Relaxed structures from a DFT study of interstitial Ta in Bi2Te3 (R-3m)

They can include metastable forms and reference structures, such as a clean host or a free molecule. Learned potentials proposed many of the starting structures, and made any amorphous part.

A periodic cell (Bi20TaTe30, charge -3, net moment 2 μB), relaxed in HSE06:
51
Lattice="-10.9873 3.8061 0 -2.1975 6.3435 -10.4599 -2.1975 -8.8809 -10.4599" pbc="T T T"
Bi -13.231 -0.085 -18.871
Bi -8.794 0.124 -18.939
Te -6.612 -1.227 -17.255
Te -13.254 2.538 -17.302
Te -10.99 -1.265 -17.186
Te -13.208 -2.535 -14.38
Te -8.828 -2.488 -14.413
Te -4.478 -2.46 -14.422
Te -11.062 1.412 -14.411
Te -6.669 1.382 -14.358
Te -13.115 5.09 -14.283
Te -8.828 5.109 -14.212
Bi -8.85 -0.005 -12.688
Bi -4.446 0.025 -12.677
Bi -13.225 0.056 -12.746
Bi -11.019 -3.74 -12.568
Bi -6.686 -3.688 -12.59
Bi -10.914 3.757 -12.491
Bi -13.067 7.448 -12.53
Bi -6.687 3.713 -12.38
Te -2.299 -1.349 -10.768
Te -11.065 -1.279 -10.713
Te -6.746 -1.169 -10.742
Te -4.43 -4.942 -10.566
Te -4.426 2.586 -10.63
Te -13.18 -5.031 -10.508
Te -8.831 -5.047 -10.538
Te -8.847 2.466 -10.475
Te -11.003 6.256 -10.383
Te -6.571 6.311 -10.425
Bi -2.211 -6.442 -8.667
Bi -8.802 -2.452 -8.501
Bi -4.235 -1.967 -8.448
Bi -11.321 1.249 -8.432
Bi -5.928 0.673 -8.304
Bi -2.469 0.882 -8.333
Bi -8.704 4.984 -8.342
Bi -4.428 4.999 -8.33
Te -6.605 -3.696 -6.854
Te -8.761 0.018 -6.906
Te -6.557 3.747 -6.683
Te -2.225 3.72 -6.689
Te -2.115 -4.039 -6.444
Ta -2.031 -1.305 -6.372
Te -10.703 3.826 -6.149
Te -4.257 0.197 -5.796
Te -8.678 2.465 -3.776
Te -4.426 2.639 -3.697
Te -2.152 -1.287 -3.597
Bi -2.201 1.511 -1.958
Bi -6.632 1.224 -1.939

A periodic cell (Bi20TaTe30, charge -3), relaxed in HSE06:
51
Lattice="-10.9873 3.8061 0 -2.1975 6.3435 -10.4599 -2.1975 -8.8809 -10.4599" pbc="T T T"
Bi -13.228 -0.08 -18.882
Bi -8.793 0.13 -18.93
Te -13.262 2.551 -17.314
Te -10.992 -1.256 -17.179
Te -6.602 -1.213 -17.239
Te -13.225 -2.546 -14.383
Te -8.836 -2.502 -14.425
Te -4.486 -2.468 -14.435
Te -11.069 1.415 -14.426
Te -6.655 1.382 -14.357
Te -13.094 5.085 -14.275
Te -8.839 5.106 -14.22
Bi -13.226 0.048 -12.764
Bi -8.852 -0.011 -12.702
Bi -4.45 0.015 -12.683
Bi -11.026 -3.742 -12.563
Bi -6.684 -3.691 -12.598
Bi -10.91 3.755 -12.493
Bi -13.088 7.446 -12.527
Bi -6.688 3.715 -12.379
Te -2.304 -1.374 -10.759
Te -6.765 -1.178 -10.767
Te -11.059 -1.275 -10.716
Te -4.436 -4.922 -10.569
Te -4.476 2.565 -10.626
Te -13.177 -5.041 -10.508
Te -8.829 -5.049 -10.533
Te -8.805 2.466 -10.466
Te -11.02 6.236 -10.364
Te -6.549 6.313 -10.405
Bi -2.232 -6.413 -8.663
Bi -8.797 -2.466 -8.5
Bi -4.204 -1.969 -8.427
Bi -6.022 0.718 -8.376
Bi -11.282 1.286 -8.437
Bi -2.491 0.861 -8.294
Bi -8.714 5.001 -8.324
Bi -4.407 5.001 -8.326
Te -8.733 -0.005 -6.878
Te -6.604 -3.696 -6.832
Te -6.539 3.718 -6.707
Te -2.189 3.701 -6.692
Te -2.026 -4.012 -6.45
Ta -2.028 -1.241 -6.419
Te -10.645 3.767 -6.136
Te -4.339 0.245 -5.841
Te -8.677 2.44 -3.724
Te -4.431 2.629 -3.676
Te -2.163 -1.262 -3.62
Bi -6.63 1.216 -1.928
Bi -2.221 1.515 -1.928

A periodic cell (Bi20TaTe30, charge +2, net moment 1 μB), relaxed in HSE06:
51
Lattice="-10.9873 3.8061 0 -2.1975 6.3435 -10.4599 -2.1975 -8.8809 -10.4599" pbc="T T T"
Bi -8.776 -0.05 -18.886
Bi -13.174 0.003 -18.895
Te -6.617 -1.31 -17.151
Te -13.225 2.511 -17.202
Te -11.008 -1.264 -17.134
Te -8.834 2.522 -17.059
Te -13.183 -2.495 -14.296
Te -8.78 -2.443 -14.26
Te -4.383 -2.44 -14.257
Te -13.131 5.075 -14.254
Te -10.981 1.307 -14.24
Te -6.576 1.489 -14.224
Te -8.598 5.057 -14.23
Bi -13.225 0.009 -12.599
Bi -13.146 7.539 -12.573
Bi -11.011 -3.755 -12.535
Bi -6.597 -3.729 -12.549
Bi -8.841 0.019 -12.509
Bi -4.337 0.041 -12.474
Bi -10.979 3.776 -12.507
Bi -6.536 3.865 -12.326
Te -4.418 -5.205 -10.598
Te -2.226 -8.856 -10.48
Te -8.783 -5.077 -10.517
Te -10.97 -1.254 -10.469
Te -13.165 2.567 -10.518
Te -11.03 6.371 -10.505
Te -6.555 -1.227 -10.408
Te -8.786 2.548 -10.402
Te -4.357 2.53 -10.413
Te -6.599 6.416 -10.398
Bi -2.252 -6.481 -8.513
Bi -4.316 -2.69 -8.481
Bi -8.833 -2.436 -8.417
Bi -6.591 1.242 -8.435
Bi -10.971 1.339 -8.355
Bi -2.148 1.3 -8.374
Bi -4.405 5.047 -8.367
Bi -8.766 5.092 -8.337
Te -8.813 -0.011 -6.666
Te -6.624 3.785 -6.669
Te -2.188 3.792 -6.671
Te -2.184 -3.902 -6.598
Te -11.004 3.78 -6.629
Te -4.431 0.235 -6.417
Ta -4.399 -2.413 -5.616
Te -2.286 -1.345 -3.916
Te -8.771 2.594 -3.788
Te -4.382 2.695 -3.806
Bi -2.244 1.356 -2.074
Bi -6.553 1.429 -2.049

A periodic cell (Bi20TaTe30, charge +5), relaxed in DD-RSH-CAM:
51
Lattice="-10.9873 3.8061 0 -2.1975 6.3435 -10.4599 -2.1975 -8.8809 -10.4599" pbc="T T T"
Bi -13.169 -0.04 -18.852
Bi -8.78 -0.118 -18.82
Te -13.243 2.5 -17.168
Te -6.645 -1.36 -17.077
Te -10.995 -1.304 -17.065
Te -13.189 -2.527 -14.331
Te -8.832 -2.498 -14.31
Te -4.411 -2.437 -14.335
Te -11.037 1.276 -14.348
Te -13.133 5.082 -14.314
Te -6.611 1.419 -14.192
Te -8.576 5.03 -14.186
Bi -13.315 -0.015 -12.667
Bi -6.622 -3.756 -12.607
Bi -8.989 -0.058 -12.565
Bi -10.966 3.725 -12.629
Bi -11.033 -3.795 -12.518
Bi -4.297 0.001 -12.501
Bi -13.099 7.48 -12.509
Bi -6.493 3.871 -12.186
Te -4.444 -5.157 -10.547
Te -8.777 -5.082 -10.497
Te -6.637 -1.232 -10.519
Te -13.166 2.565 -10.543
Te -10.976 6.318 -10.472
Te -11.054 -1.242 -10.45
Te -8.816 2.52 -10.379
Te -4.366 2.506 -10.364
Te -2.238 6.324 -10.42
Te -6.576 6.394 -10.367
Bi -4.434 -2.562 -8.839
Bi -2.309 -6.595 -8.505
Bi -8.991 -2.394 -8.49
Bi -6.683 1.256 -8.424
Bi -2.031 1.321 -8.378
Bi -10.952 1.384 -8.325
Bi -4.401 4.966 -8.292
Bi -8.736 5.055 -8.283
Te -4.39 -0.204 -6.735
Te -6.671 -3.757 -6.62
Te -2.322 -3.758 -6.609
Te -8.87 -0.027 -6.643
Te -6.627 3.704 -6.587
Te -2.175 3.742 -6.589
Te -10.974 3.793 -6.566
Ta -4.513 -2.685 -5.398
Te -4.395 2.611 -3.864
Te -2.262 -1.336 -3.798
Te -8.779 2.558 -3.763
Bi -2.252 1.29 -2.161
Bi -6.538 1.479 -1.975

A periodic cell (Bi20TaTe30, charge +4, net moment 1 μB), relaxed in DD-RSH-CAM:
51
Lattice="-10.9873 3.8061 0 -2.1975 6.3435 -10.4599 -2.1975 -8.8809 -10.4599" pbc="T T T"
Bi -13.176 -0.035 -18.869
Bi -8.77 -0.037 -18.781
Te -13.239 2.499 -17.166
Te -6.627 -1.351 -17.074
Te -11.011 -1.291 -17.063
Te -11.035 1.275 -14.369
Te -13.195 -2.537 -14.331
Te -8.831 -2.493 -14.324
Te -4.406 -2.452 -14.324
Te -13.15 5.077 -14.3
Te -6.607 1.441 -14.162
Te -8.639 5.029 -14.181
Bi -13.285 -0.018 -12.655
Bi -6.62 -3.753 -12.619
Bi -8.966 -0.054 -12.559
Bi -11.022 3.701 -12.63
Bi -11.03 -3.792 -12.522
Bi -4.322 0.001 -12.47
Bi -13.078 7.479 -12.495
Bi -6.552 3.868 -12.164
Te -4.444 -5.17 -10.579
Te -6.66 -1.242 -10.56
Te -8.78 -5.083 -10.494
Te -11.028 -1.264 -10.456
Te -13.177 2.533 -10.542
Te -10.981 6.317 -10.475
Te -8.831 2.519 -10.391
Te -4.359 2.486 -10.374
Te -2.241 6.329 -10.439
Te -6.577 6.412 -10.355
Bi -4.457 -2.62 -8.776
Bi -2.291 -6.55 -8.506
Bi -6.7 1.25 -8.469
Bi -8.929 -2.421 -8.437
Bi -2.048 1.304 -8.376
Bi -10.984 1.354 -8.313
Bi -4.399 5.001 -8.314
Bi -8.723 5.072 -8.279
Te -2.379 -3.786 -6.75
Te -4.412 -0.197 -6.775
Te -6.597 -3.741 -6.648
Te -8.858 -0.021 -6.635
Te -6.615 3.698 -6.61
Te -2.189 3.739 -6.607
Te -10.973 3.775 -6.567
Ta -4.419 -2.549 -5.245
Te -4.394 2.595 -3.858
Te -2.233 -1.361 -3.822
Te -8.768 2.555 -3.765
Bi -2.25 1.282 -2.151
Bi -6.53 1.457 -1.963

A periodic cell (Bi20TaTe30, charge +2, net moment 3 μB), relaxed in DD-RSH-CAM:
51
Lattice="-10.9873 3.8061 0 -2.1975 6.3435 -10.4599 -2.1975 -8.8809 -10.4599" pbc="T T T"
Bi -13.17 -0.009 -18.886
Bi -8.782 -0.038 -18.86
Te -13.214 2.509 -17.167
Te -11.006 -1.275 -17.098
Te -6.618 -1.31 -17.113
Te -8.844 2.536 -17.069
Te -13.183 -2.491 -14.302
Te -8.791 -2.441 -14.302
Te -4.38 -2.432 -14.298
Te -11.009 1.328 -14.313
Te -13.126 5.107 -14.287
Te -6.568 1.446 -14.197
Te -8.643 5.062 -14.209
Bi -6.604 -3.726 -12.579
Bi -13.225 0.025 -12.603
Bi -11.001 -3.755 -12.528
Bi -8.876 0.024 -12.536
Bi -4.318 0.045 -12.498
Bi -10.985 3.768 -12.54
Bi -13.119 7.547 -12.527
Bi -6.53 3.862 -12.311
Te -2.22 -8.861 -10.474
Te -8.772 -5.06 -10.502
Te -4.421 -5.106 -10.524
Te -10.988 -1.242 -10.478
Te -6.609 -1.206 -10.49
Te -13.164 2.564 -10.51
Te -10.986 6.361 -10.5
Te -4.348 2.521 -10.396
Te -8.801 2.559 -10.413
Te -6.579 6.416 -10.392
Bi -4.398 -2.587 -8.557
Bi -2.25 -6.471 -8.478
Bi -8.839 -2.456 -8.426
Bi -10.964 1.326 -8.365
Bi -6.624 1.251 -8.422
Bi -2.115 1.293 -8.361
Bi -4.392 5.042 -8.355
Bi -8.752 5.08 -8.322
Te -2.229 -3.852 -6.692
Te -8.821 -0.022 -6.643
Te -4.411 0.078 -6.597
Te -10.98 3.766 -6.601
Te -6.608 3.765 -6.63
Te -2.18 3.784 -6.637
Ta -4.407 -2.498 -5.421
Te -2.227 -1.284 -3.865
Te -8.759 2.595 -3.792
Te -4.371 2.656 -3.843
Bi -2.234 1.336 -2.1
Bi -6.542 1.417 -2.042

A periodic cell (Bi20TaTe30, net moment 1 μB), relaxed in DD-RSH-CAM:
51
Lattice="-10.9873 3.8061 0 -2.1975 6.3435 -10.4599 -2.1975 -8.8809 -10.4599" pbc="T T T"
Bi -13.175 0.001 -18.917
Bi -8.784 0.012 -18.901
Te -13.236 2.504 -17.189
Te -6.618 -1.289 -17.15
Te -11 -1.247 -17.14
Te -8.836 2.529 -16.986
Te -13.184 -2.515 -14.311
Te -4.389 -2.459 -14.274
Te -8.766 -2.426 -14.279
Te -10.998 1.327 -14.261
Te -8.612 4.995 -14.276
Te -13.128 5.077 -14.257
Te -6.565 1.498 -14.236
Bi -13.216 -0.004 -12.575
Bi -13.163 7.579 -12.563
Bi -11.001 -3.754 -12.545
Bi -6.594 -3.73 -12.531
Bi -8.818 0.057 -12.517
Bi -4.346 0.053 -12.501
Bi -10.984 3.772 -12.476
Bi -6.507 3.924 -12.33
Te -4.426 -5.196 -10.605
Te -8.775 -5.077 -10.519
Te -10.972 -1.262 -10.502
Te -13.178 2.54 -10.508
Te -11.027 6.368 -10.514
Te -6.574 -1.204 -10.411
Te -4.356 2.511 -10.411
Te -8.777 2.564 -10.414
Te -6.6 6.426 -10.394
Bi -2.248 -6.419 -8.484
Bi -4.342 -2.689 -8.431
Bi -8.79 -2.513 -8.41
Bi -6.575 1.224 -8.385
Bi -10.976 1.293 -8.362
Bi -4.413 5.067 -8.383
Bi -2.191 1.29 -8.333
Bi -8.773 5.088 -8.35
Te -2.191 3.805 -6.66
Te -2.18 -3.905 -6.588
Te -8.804 -0.053 -6.649
Te -11.004 3.745 -6.617
Te -6.621 3.808 -6.645
Te -4.438 0.27 -6.362
Ta -4.403 -2.393 -5.597
Te -2.248 -1.316 -3.971
Te -8.758 2.578 -3.818
Te -4.39 2.676 -3.821
Bi -2.25 1.329 -2.076
Bi -6.566 1.353 -2.103
Te -0.025 0.018 -0.048

A periodic cell (Bi20TaTe30, charge -3), relaxed in DD-RSH-CAM:
51
Lattice="-10.9873 3.8061 0 -2.1975 6.3435 -10.4599 -2.1975 -8.8809 -10.4599" pbc="T T T"
Bi -13.221 -0.073 -18.868
Bi -8.776 0.134 -18.909
Te -13.257 2.547 -17.278
Te -6.601 -1.224 -17.187
Te -10.977 -1.264 -17.137
Te -4.487 -2.473 -14.473
Te -11.051 1.409 -14.472
Te -13.205 -2.577 -14.403
Te -8.839 -2.517 -14.438
Te -6.676 1.381 -14.384
Te -13.098 5.105 -14.3
Te -8.817 5.115 -14.241
Bi -13.228 0.044 -12.786
Bi -8.87 -0.012 -12.711
Bi -4.46 0.023 -12.699
Bi -11.019 -3.753 -12.553
Bi -6.671 -3.709 -12.615
Bi -10.934 3.764 -12.535
Bi -13.083 7.482 -12.518
Bi -6.681 3.715 -12.387
Te -2.296 -1.386 -10.79
Te -6.756 -1.191 -10.763
Te -11.068 -1.261 -10.685
Te -4.418 -4.903 -10.555
Te -4.469 2.542 -10.61
Te -13.172 -5.063 -10.484
Te -8.815 -5.054 -10.515
Te -8.799 2.456 -10.461
Te -6.536 6.309 -10.404
Te -11.007 6.215 -10.349
Bi -2.239 -6.357 -8.608
Bi -8.814 -2.468 -8.506
Bi -4.225 -1.963 -8.456
Bi -11.287 1.346 -8.475
Bi -6.127 0.783 -8.397
Bi -2.485 0.879 -8.321
Bi -8.713 5.012 -8.313
Bi -4.386 5 -8.308
Te -8.764 0.002 -6.861
Te -6.597 -3.687 -6.818
Te -6.533 3.666 -6.682
Te -2.18 3.699 -6.659
Te -2.056 -4.012 -6.415
Ta -2.054 -1.253 -6.44
Te -10.662 3.753 -6.13
Te -4.344 0.24 -5.858
Te -8.668 2.453 -3.731
Te -4.405 2.592 -3.698
Te -2.169 -1.251 -3.638
Bi -6.609 1.203 -1.93
Bi -2.197 1.494 -1.912

A periodic cell (Bi20TaTe30, charge -2, net moment 1 μB), relaxed in DD-RSH-CAM:
51
Lattice="-10.9873 3.8061 0 -2.1975 6.3435 -10.4599 -2.1975 -8.8809 -10.4599" pbc="T T T"
Te -15.361 1.281 -20.889
Bi -13.188 -0.096 -18.862
Bi -8.748 0.089 -18.873
Te -13.212 2.508 -17.201
Te -10.948 -1.274 -17.108
Te -6.576 -1.298 -17.142
Te -4.451 -2.493 -14.402
Te -10.984 1.358 -14.421
Te -6.699 1.359 -14.355
Te -13.165 -2.537 -14.335
Te -8.782 -2.512 -14.334
Te -13.144 5.111 -14.329
Bi -13.191 0.058 -12.701
Bi -8.826 -0.025 -12.604
Bi -4.477 0.021 -12.649
Bi -10.954 3.783 -12.596
Bi -13.12 7.524 -12.553
Bi -6.605 -3.775 -12.546
Bi -10.98 -3.74 -12.504
Bi -6.705 3.721 -12.397
Te -2.298 -1.302 -10.769
Te -11.031 -1.295 -10.608
Te -6.653 -1.217 -10.606
Te -4.484 2.555 -10.596
Te -8.778 -5.061 -10.464
Te -4.364 -4.956 -10.514
Te -8.827 2.466 -10.393
Te -11.012 6.227 -10.359
Te -6.536 6.309 -10.399
Bi -2.193 -6.423 -8.525
Bi -6.556 1.117 -8.462
Bi -8.783 -2.487 -8.444
Bi -4.078 -2.277 -8.4
Bi -2.441 0.957 -8.352
Bi -11.36 1.334 -8.447
Bi -4.359 4.986 -8.343
Bi -8.746 5.052 -8.307
Te -6.534 -3.728 -6.765
Te -8.896 0.04 -6.79
Te -2.156 3.645 -6.677
Te -6.554 3.669 -6.663
Ta -2.045 -1.197 -6.415
Te -2.128 -3.988 -6.33
Te -4.449 0.236 -6.097
Te -10.704 3.853 -6.087
Te -6.615 -1.195 -3.812
Te -8.683 2.473 -3.735
Te -4.383 2.568 -3.743
Te -2.25 -1.217 -3.643
Bi -6.595 1.218 -1.966
Bi -2.195 1.484 -1.911

A periodic cell (Bi20TaTe30, charge +3), relaxed in DD-RSH-CAM:
51
Lattice="-10.9873 3.8061 0 -2.1975 6.3435 -10.4599 -2.1975 -8.8809 -10.4599" pbc="T T T"
Bi -13.175 -0.03 -18.874
Bi -8.76 0.01 -18.796
Te -13.25 2.499 -17.162
Te -11.004 -1.263 -17.069
Te -6.626 -1.331 -17.082
Te -11.028 1.293 -14.372
Te -13.198 -2.555 -14.325
Te -8.823 -2.479 -14.324
Te -4.407 -2.458 -14.318
Te -13.159 5.08 -14.299
Te -8.634 5.048 -14.185
Te -6.583 1.462 -14.148
Bi -13.275 -0.028 -12.657
Bi -6.618 -3.765 -12.62
Bi -8.95 -0.039 -12.557
Bi -11.022 3.722 -12.63
Bi -11.026 -3.792 -12.521
Bi -13.101 7.504 -12.525
Bi -4.316 0.002 -12.446
Bi -6.573 3.905 -12.175
Te -4.438 -5.179 -10.607
Te -6.665 -1.239 -10.558
Te -8.777 -5.087 -10.489
Te -11.01 -1.273 -10.461
Te -13.171 2.522 -10.544
Te -10.997 6.333 -10.476
Te -8.836 2.539 -10.391
Te -4.358 2.495 -10.38
Te -2.24 6.342 -10.445
Te -6.58 6.439 -10.326
Bi -4.456 -2.645 -8.75
Bi -2.294 -6.513 -8.51
Bi -6.699 1.248 -8.481
Bi -8.911 -2.447 -8.416
Bi -2.075 1.292 -8.379
Bi -10.991 1.335 -8.294
Bi -4.401 5.019 -8.314
Bi -8.732 5.091 -8.28
Te -2.394 -3.792 -6.751
Te -4.434 -0.209 -6.78
Te -6.577 -3.704 -6.614
Te -8.85 -0.022 -6.636
Te -6.613 3.713 -6.617
Te -2.195 3.733 -6.612
Te -10.981 3.769 -6.565
Ta -4.41 -2.548 -5.224
Te -2.239 -1.376 -3.868
Te -4.393 2.586 -3.852
Te -8.756 2.558 -3.774
Bi -2.258 1.248 -2.14
Bi -6.529 1.42 -1.97

A periodic cell (Bi20TaTe30, charge +3, net moment 2 μB), relaxed in DD-RSH-CAM:
51
Lattice="-10.9873 3.8061 0 -2.1975 6.3435 -10.4599 -2.1975 -8.8809 -10.4599" pbc="T T T"
Bi -13.177 -0.036 -18.882
Bi -8.775 -0.032 -18.809
Te -13.243 2.505 -17.174
Te -11.007 -1.288 -17.077
Te -6.626 -1.331 -17.08
Te -11.036 1.297 -14.367
Te -13.196 -2.532 -14.317
Te -8.828 -2.485 -14.319
Te -4.407 -2.456 -14.321
Te -13.149 5.085 -14.301
Te -8.668 5.051 -14.176
Te -6.6 1.421 -14.149
Bi -6.62 -3.759 -12.615
Bi -13.273 -0.005 -12.644
Bi -8.945 -0.03 -12.564
Bi -11.024 3.715 -12.604
Bi -11.026 -3.785 -12.512
Bi -4.328 0.013 -12.469
Bi -13.097 7.494 -12.497
Bi -6.551 3.868 -12.204
Te -4.439 -5.152 -10.576
Te -6.662 -1.228 -10.565
Te -8.784 -5.075 -10.485
Te -11.022 -1.261 -10.462
Te -13.175 2.528 -10.539
Te -10.985 6.321 -10.473
Te -8.831 2.533 -10.397
Te -4.359 2.483 -10.369
Te -2.235 6.329 -10.449
Te -6.581 6.408 -10.358
Bi -4.473 -2.613 -8.724
Bi -2.287 -6.519 -8.504
Bi -6.691 1.24 -8.462
Bi -8.914 -2.435 -8.442
Bi -2.077 1.283 -8.372
Bi -10.985 1.346 -8.324
Bi -4.4 5.013 -8.318
Bi -8.735 5.067 -8.292
Te -2.354 -3.795 -6.758
Te -4.42 -0.166 -6.782
Te -6.604 -3.756 -6.661
Te -8.86 -0.026 -6.633
Te -6.613 3.711 -6.614
Te -2.192 3.739 -6.616
Te -10.971 3.765 -6.567
Ta -4.41 -2.546 -5.232
Te -4.393 2.586 -3.854
Te -2.216 -1.33 -3.815
Te -8.765 2.555 -3.761
Bi -2.244 1.288 -2.126
Bi -6.536 1.428 -1.975

A periodic cell (Bi20TaTe30, charge +1), relaxed in DD-RSH-CAM:
51
Lattice="-10.9873 3.8061 0 -2.1975 6.3435 -10.4599 -2.1975 -8.8809 -10.4599" pbc="T T T"
Bi -13.176 0.007 -18.908
Bi -8.775 -0.012 -18.898
Te -13.235 2.507 -17.182
Te -6.622 -1.302 -17.136
Te -11.006 -1.247 -17.128
Te -8.8 2.524 -17.033
Te -13.184 -2.514 -14.318
Te -4.386 -2.458 -14.279
Te -8.77 -2.439 -14.277
Te -10.978 1.317 -14.263
Te -8.597 5.043 -14.268
Te -13.129 5.074 -14.271
Te -6.578 1.518 -14.227
Bi -13.221 0.003 -12.599
Bi -13.155 7.569 -12.572
Bi -11.007 -3.766 -12.542
Bi -6.592 -3.726 -12.532
Bi -8.835 0.032 -12.515
Bi -4.333 0.047 -12.492
Bi -10.969 3.787 -12.505
Bi -6.525 3.897 -12.301
Te -4.421 -5.21 -10.605
Te -8.779 -5.079 -10.518
Te -10.972 -1.272 -10.477
Te -13.159 2.552 -10.531
Te -11.032 6.368 -10.508
Te -6.558 -1.214 -10.394
Te -4.361 2.516 -10.42
Te -8.79 2.555 -10.407
Te -6.607 6.423 -10.391
Bi -2.258 -6.439 -8.489
Bi -4.309 -2.699 -8.477
Bi -8.822 -2.463 -8.401
Bi -6.586 1.239 -8.419
Bi -2.176 1.294 -8.356
Bi -4.417 5.063 -8.369
Bi -10.974 1.32 -8.344
Bi -8.773 5.099 -8.332
Te -2.195 3.791 -6.66
Te -2.189 -3.916 -6.577
Te -8.806 -0.031 -6.64
Te -11.015 3.765 -6.607
Te -6.625 3.8 -6.642
Te -4.449 0.26 -6.358
Ta -4.386 -2.41 -5.626
Te -2.283 -1.344 -3.946
Te -8.762 2.58 -3.824
Te -4.381 2.696 -3.812
Bi -2.242 1.327 -2.076
Bi -6.557 1.383 -2.087
Te -0.032 0.012 -0.046

A periodic cell (Bi20TaTe30, charge +1, net moment 2 μB), relaxed in DD-RSH-CAM:
51
Lattice="-10.9873 3.8061 0 -2.1975 6.3435 -10.4599 -2.1975 -8.8809 -10.4599" pbc="T T T"
Bi -13.18 -0.005 -18.903
Bi -8.78 -0.031 -18.899
Te -13.22 2.499 -17.181
Te -11.007 -1.267 -17.125
Te -6.618 -1.3 -17.128
Te -8.867 2.494 -17.036
Te -13.179 -2.491 -14.318
Te -8.773 -2.423 -14.285
Te -4.377 -2.44 -14.286
Te -10.988 1.325 -14.261
Te -6.564 1.458 -14.251
Te -13.123 5.079 -14.266
Te -8.629 5.056 -14.235
Bi -6.593 -3.732 -12.555
Bi -13.21 0.015 -12.591
Bi -13.154 7.553 -12.568
Bi -11.006 -3.745 -12.542
Bi -8.826 0.042 -12.506
Bi -4.337 0.041 -12.482
Bi -10.989 3.771 -12.474
Bi -6.516 3.874 -12.371
Te -4.413 -5.187 -10.603
Te -2.22 -8.853 -10.491
Te -8.778 -5.065 -10.514
Te -10.978 -1.252 -10.489
Te -13.179 2.55 -10.502
Te -11.02 6.37 -10.516
Te -6.565 -1.22 -10.409
Te -4.358 2.525 -10.409
Te -8.784 2.56 -10.409
Te -6.6 6.405 -10.407
Bi -2.241 -6.453 -8.491
Bi -4.344 -2.696 -8.448
Bi -8.802 -2.469 -8.413
Bi -6.586 1.233 -8.4
Bi -10.975 1.304 -8.36
Bi -4.411 5.061 -8.372
Bi -2.175 1.289 -8.338
Bi -8.776 5.078 -8.348
Te -2.167 -3.924 -6.6
Te -8.813 -0.034 -6.633
Te -11.009 3.751 -6.61
Te -6.627 3.789 -6.645
Te -2.197 3.801 -6.647
Te -4.43 0.257 -6.423
Ta -4.405 -2.396 -5.585
Te -2.241 -1.302 -3.941
Te -8.771 2.596 -3.815
Te -4.384 2.691 -3.83
Bi -6.563 1.403 -2.068
Bi -2.239 1.365 -2.067

A periodic cell (Bi20TaTe30, charge -1, net moment 2 μB), relaxed in DD-RSH-CAM:
51
Lattice="-10.9873 3.8061 0 -2.1975 6.3435 -10.4599 -2.1975 -8.8809 -10.4599" pbc="T T T"
Te -15.356 1.284 -20.891
Bi -13.177 -0.083 -18.865
Bi -8.756 0.025 -18.884
Te -13.222 2.49 -17.166
Te -10.942 -1.267 -17.104
Te -6.561 -1.304 -17.146
Te -4.417 -2.477 -14.359
Te -10.995 1.329 -14.354
Te -13.242 5.157 -14.357
Te -13.169 -2.48 -14.286
Te -8.77 -2.505 -14.345
Te -6.701 1.387 -14.318
Bi -6.603 -3.781 -12.573
Bi -8.849 -0.02 -12.601
Bi -4.446 0.048 -12.599
Bi -13.226 0.075 -12.604
Bi -10.993 3.806 -12.607
Bi -10.956 -3.75 -12.495
Bi -13.078 7.529 -12.52
Bi -6.705 3.727 -12.42
Te -11.014 -1.33 -10.611
Te -2.317 -1.24 -10.629
Te -4.492 2.559 -10.563
Te -8.774 -5.079 -10.469
Te -4.386 -4.987 -10.469
Te -6.607 -1.252 -10.508
Te -8.927 2.503 -10.455
Te -10.953 6.262 -10.404
Te -6.516 6.322 -10.374
Bi -2.176 -6.46 -8.535
Bi -6.76 1.271 -8.527
Bi -8.827 -2.504 -8.436
Bi -4.366 -2.502 -8.408
Bi -2.267 1.069 -8.381
Bi -11.291 1.271 -8.399
Bi -4.346 4.975 -8.341
Bi -8.709 5.12 -8.33
Te -6.636 -3.791 -6.701
Te -8.92 0.024 -6.745
Te -6.556 3.69 -6.654
Te -2.152 3.657 -6.653
Te -4.397 -0.007 -6.529
Te -2.337 -3.857 -6.399
Ta -1.794 -1.109 -6.378
Te -10.542 3.985 -6.028
Te -6.623 -1.212 -3.835
Te -4.361 2.563 -3.774
Te -2.206 -1.236 -3.67
Te -8.659 2.443 -3.725
Bi -6.56 1.197 -1.983
Bi -2.166 1.378 -2.015

A periodic cell (Bi20TaTe30, charge -1), relaxed in DD-RSH-CAM:
51
Lattice="-10.9873 3.8061 0 -2.1975 6.3435 -10.4599 -2.1975 -8.8809 -10.4599" pbc="T T T"
Te -15.347 1.28 -20.881
Bi -13.187 -0.102 -18.851
Bi -8.754 0.071 -18.864
Te -13.206 2.496 -17.19
Te -10.949 -1.279 -17.09
Te -6.567 -1.319 -17.149
Te -4.427 -2.502 -14.384
Te -10.984 1.348 -14.383
Te -6.703 1.363 -14.351
Te -13.153 5.107 -14.358
Te -13.17 -2.481 -14.285
Te -8.768 -2.512 -14.341
Bi -6.605 -3.784 -12.552
Bi -8.83 -0.028 -12.601
Bi -4.479 0.003 -12.63
Bi -13.186 0.067 -12.643
Bi -10.995 3.811 -12.614
Bi -13.103 7.517 -12.598
Bi -10.962 -3.729 -12.492
Bi -6.698 3.72 -12.436
Te -2.34 -1.238 -10.693
Te -11.012 -1.317 -10.61
Te -6.618 -1.229 -10.572
Te -4.477 2.565 -10.606
Te -8.778 -5.081 -10.463
Te -4.377 -4.972 -10.492
Te -8.88 2.491 -10.421
Te -11.003 6.245 -10.382
Te -6.539 6.331 -10.39
Bi -6.708 1.244 -8.59
Bi -2.187 -6.484 -8.55
Bi -8.775 -2.508 -8.432
Bi -2.354 1.013 -8.377
Bi -11.324 1.271 -8.41
Bi -4.36 4.973 -8.352
Bi -4.066 -2.34 -8.264
Bi -8.74 5.09 -8.299
Te -8.9 0.043 -6.79
Te -6.583 -3.769 -6.699
Te -2.17 3.648 -6.659
Te -6.558 3.673 -6.671
Ta -1.944 -1.163 -6.408
Te -4.515 0.124 -6.375
Te -2.137 -3.974 -6.329
Te -10.664 3.938 -6.055
Te -6.629 -1.207 -3.826
Te -2.252 -1.212 -3.659
Te -8.677 2.464 -3.747
Te -4.373 2.567 -3.739
Bi -6.592 1.211 -1.969
Bi -2.199 1.467 -1.901
